Relaxed structures from a DFT study of interstitial Mg in GaAs (F-43m)

They can include metastable forms and reference structures, such as a clean host or a free molecule. Learned potentials proposed many of the starting structures, and made any amorphous part.

A periodic cell (As27Ga27Mg, charge +2), relaxed in r2SCAN with forces of up to 0.11 eV/Å left:
55
Lattice="-8.502 0 8.502 0 8.502 8.502 -8.502 8.502 0" pbc="T T T"
Ga -2.81 2.807 0.013
Ga -5.687 5.683 0.014
Ga -2.813 0.004 2.815
Ga -5.663 2.839 2.841
Ga -0.008 2.808 2.813
Ga -8.494 5.683 2.817
Ga -2.837 5.665 2.841
Ga -5.69 8.489 2.815
As -4.251 4.253 4.253
As -7.08 7.076 4.255
As -9.926 9.925 4.254
Ga -8.499 8.506 5.623
Ga -5.689 0.004 5.691
Ga -8.495 2.807 5.694
Ga -2.84 2.841 5.663
Ga -5.665 5.665 5.665
Ga -0.008 5.684 5.69
Ga -2.811 8.489 5.692
Ga -11.223 5.782 5.784
Ga -5.771 11.234 5.775
As -7.08 4.25 7.081
As -4.251 7.076 7.082
As -12.753 9.924 7.079
As -7.132 9.867 7.136
As -9.923 12.747 7.081
As -9.856 7.146 7.152
Ga -5.692 2.808 8.494
Ga -8.504 5.613 8.502
Ga -2.814 5.683 8.493
Ga -11.385 8.505 8.508
Ga -5.619 8.507 8.499
Ga -8.502 11.373 8.505
Ga -8.501 16.991 8.506
As -9.923 4.25 9.928
As -12.751 7.076 9.929
As -7.153 7.15 9.852
As -15.593 9.907 9.914
As -9.872 9.867 9.873
As -4.25 9.923 9.93
As -7.079 12.748 9.929
As -12.757 12.751 9.907
As -9.915 15.584 9.918
Ga -5.785 5.785 11.22
Ga -11.234 11.234 11.233
Ga -8.507 8.507 11.386
As -9.922 7.077 12.755
As -12.752 9.901 12.757
As -7.077 9.923 12.756
As -9.906 12.749 12.761
As -15.598 12.75 12.752
Mg -12.755 12.757 12.754
As -12.752 15.595 12.755
As -9.91 9.905 15.6
As -12.746 12.749 15.606
As -15.589 15.584 15.595
